{"formula": "hexagonal Ti3Co", "sg": "P6_3/mmc", "xc": "PBEsol", "lowest optical phonon at the zone centre (negative if imaginary) [cm⁻¹]": -158.4}
{"formula": "B2 RuAl", "sg": "Pm-3m", "expt.": "volume 13.39 Å³/atom (diffraction)", "xc": "PET-MAD-S 1.6 (machine-learned potential)", "volume [Å³/atom]": 13}